formula	symmetry	case	lab value	theory	remark	result
GeBi2Se2Te2	R3m	free-standing 2D crystal, layer number N = 1	-	DFT (LDA)	-	cleaving energy 0.34 J m-2
bismuth oxyselenide	I4/mmm	-	formation enthalpy -438 kJ/mol (give or take 0.035, at 298 K, from decomposition pressures)	r2SCAN+D4	doubtful: it includes the strain energy of another functional's geometry	enthalpy of formation -1.14 eV atom⁻¹
titanium(II) hydride	-	slab cut parallel to the (101) plane, ~8 Å thick	-	LDA (VWN)	-	density of states within about 0.2 eV of the Fermi energy 0.533 states/eV per atom
CuAu-type NaBi	-	neutral vacant Na site, 32-atom simulation cell, Bi-rich chemical potentials	-	DFT-PBE	-	formation energy 0.38 eV
lanthanum lutetium oxide	P3m1	(11-20) facet, thickness t = 7.5 Å	-	LAK	-	IP 4.44 eV
PtPd2Ni3Si3	Amm2	(010) surface, 15.9 Å film	-	DFT-PBE	-	mean NN distance 2.361 Å; height difference between the highest and lowest nuclei in the film 14.58 Å; smallest interatomic separation 2.300 Å
TiZrCN	R3m	Sn-on-Ti substitution, x_Sn = 25%	-	AM05	-	density of states within about 0.4 eV of the Fermi energy 0.324 states/eV per atom
WN	P63mc	-	-	r2SCAN+rVV10	-	density of states within about 0.4 eV of the Fermi energy 0.630 states/eV per atom
PtNiSi2	Pmn21	-	-	DFT-PBE	-	volume 13.9 Å3/atom
ordered Sn0.25Ge0.625Si0.125	R3m	neutral antisite Ge on the Sn sublattice (next to 4 Ge), 32-atom supercell, referenced to the pure elements	-	DFT-PBEsol	doubtful: it includes the strain energy of another functional's geometry	formation energy -0.13 eV
β-BiI	C2/m	-	band gap 0.09 eV (ARPES)	HSEsol	-	calculated largest gap near EF 0.936 eV; calculated energy of the lowest unoccupied state relative to the highest occupied state 0.936 eV
Hg2PI	R3m	free-standing 2D crystal, layer count 3	-	PBE+D3(BJ)	-	mean NN distance 2.619 Å; thickness d from the bottommost to the topmost atom 19.62 Å; mean interlayer distance 7.696 Å